Sc4Pt5Cu [P4/mmm]
functional: DFT (r2SCAN)
mean atomic volume: 16.8 Å³ per atom

VCrFrF₆ [#74]
functional: r2SCAN+U
mean atomic volume: 16.0 Å³ per atom

Sc3Co2RuSn3 [P-62m]
functional: DFT (r2SCAN)
mean atomic volume: 18.0 Å³ per atom

C₁₈H₁₆MnN₅O₄ [#2]
functional: r2SCAN+rVV10
mean atomic volume: 9.3 Å³ per atom
measured: volume = 9.96 Å³/atom (296 K, diffraction)